| compound | space group | case | method | remark | result | observed |
|---|---|---|---|---|---|---|
| SnO | I4/m | - | r2SCAN+rVV10 | - | mean electron mass 0.65 m_e | - |
| C₁₈H₁₆O₄S₂ | P2₁/c | P = 2 GPa | rVV10 | doubtful | mean electron mass 6.71 m_e | - |
| Mn₃Al₃SiGe₂ | Aem2 | - | DFT-HSE06 | - | volume 12.3 Å³/atom | - |
| chloranil (C₆Cl₄O₂) | - | - | r2SCAN+D3(BJ) | - | lowest optical phonon at the zone centre (negative if imaginary) 13.14 cm⁻¹ | - |
| LuSbO4 | P21/c | - | DFT-HSE06 | - | mean distance from the Sb site to its 6 nearest neighbours 1.980 Å | - |
| PbCdSn₂Se₄ | P2/m | - | DFT-PBEsol | - | volume 25.9 Å³/atom | - |
| Tl₄SeS | R-3m | - | MACE-MPA-0 (machine-learned potential) | - | lowest optical phonon at the zone centre (negative if imaginary) 10.58 cm⁻¹ | - |
| Sn₃SeTe₂ | I4/mmm | P = 3 GPa | MACE-MPA-0 (machine-learned potential) | - | volume 29.1 Å³/atom | - |
| MoRuCo | P6₃/mmc | +1.5% uniaxial deformation along [1-100] | MACE-MPA-0 (machine-learned potential) | - | volume 13.4 Å³/atom | - |
| FeNi₂Sb | Fm-3m | - | DFT-r2SCAN | not the ground state | elastic Debye temperature 295.6 K | - |
| CaK₂Se₂ | P-3m1 | +0.8% isotropic strain within the (10-10) plane | GLLB-SC | - | mean electron mass 0.33 m_e | - |
| NpNi₂Ge₂ | I4/mmm | - | DFT-PBEsol | not the ground state | density 10.67 g/cm³; mean distance to the nearest neighbour 2.480 Å; lattice constant a 3.987 Å; lattice constant c 9.788 Å; mean distance from the Ni site to its 4 nearest neighbours 2.331 Å | c = 9.556 Å (ThCr2Si2 type) |
| Nb₂SSeTe₂ | P3m1 | - | PBEsol+DMFT | - | largest lasting moment of a d shell in the paramagnet 0.304 μB; largest instantaneous moment of a d shell 1.754 μB; mass enhancement of the quasiparticles 1.162 | - |
| rutile TiO2 | P42/mnm | - | HSE03 | - | computed band gap 3.08 eV | band gap = 3.0 eV (rutile) |
| ZrIrNiSn | R3m | +2.4% uniaxial deformation along [11-20] | DFT-PBEsol | - | volume 16.4 Å³/atom | - |
| W2RuPt | Pmmm | - | DFT-PBEsol | - | bulk modulus 325 GPa | - |
| V₂PdNi₃ | P4/mmm | - | PET-OMat-S (machine-learned potential) | - | bulk modulus 188 GPa | - |
| CaAuBi | P6₃/mmc | P = 4 GPa | r2SCAN+D3(BJ)-ATM | - | volume 24.8 Å³/atom | CaAuBi (F-43m) at ambient pressure: volume = 26.80 Å³/atom (diffraction) |
| C₆H₇N₃O₃ | P2₁/c | +0.8% isotropic strain within the (001) plane | PET-OMat-S+D3(BJ) (machine-learned potential) | - | energy relative to the unstrained cell 0.121 meV/atom; mean in-plane stress, positive in tension 0.252 GPa | - |
| C₉H₈BrNO₂ | P-1 | P = 6 GPa | HSE06+D3 | - | computed smallest direct gap 2.339 eV; hole mass (harmonic mean over directions) 0.832 m_e | - |
| Pd₃AuIn₅Sn₃ | Cm | - | DFT-r2SCAN | - | density 8.881 g/cm³; mean distance to the nearest neighbour 2.784 Å; lattice constant a 9.154 Å; lattice constant b 9.171 Å; lattice constant c 7.897 Å; β of the conventional cell 125.3 ° | - |
| scheelite yttrium niobate | - | -2% isotropic strain within the (001) plane | DFT-HSE06 | - | computed smallest direct gap 5.748 eV; median energy of the optical transitions 9.994 eV | unstrained YNbO4 (C2/c): optical gap = 4.4 eV (luminescence excitation spectrum) |
| FeCo₄Sn₅ | P4/mmm | using the FeCo₄Al₅ cell parameters | DFT-PBEsol | - | density of states within about 0.2 eV of the Fermi level 0.711 states/eV per atom | - |
| CdPb₄S₄Se | R3m | +2.25% uniaxial deformation along [11-20] | DFT-r2SCAN | - | volume 26.0 Å³/atom | - |
| NbNi₂ | I4/mmm | - | DFT-PBEsol | without LO-TO splitting | top optical phonon 243 cm-1 | - |
| Li2TiCl6 | P-31m | on the lattice of Li2TiBr6 | CAM-B3LYP | - | computed band gap 6.68 eV | - |
| ZrRu₂N | P4/nmm | - | HSE12s | doubtful | lowest optical phonon at the zone centre (negative if imaginary) -68.21 cm⁻¹ | - |
| PbMoF₆ | R-3m | - | DFT-r2SCAN | - | net moment 0.25 μB/atom | - |
| BaCoSeSO₈ | Cm | magnetic ordering: UUD | DFT-r2SCAN | - | net moment 0.08 μB/atom | - |
| tin(IV) selenide | R3m | P = 0.5 GPa | vdW-DF-cx | - | volume 24.8 Å³/atom | SnSe2 (P-3m1) at ambient pressure: volume = 25.64 Å³/atom (diffraction) |
| C6H6N2O2Se | P-1 | - | rVV10 | - | volume 10.7 Å³/atom | - |
| Nb3C2 | Cmcm | - | HISS | - | computed band gap 0.00 eV | - |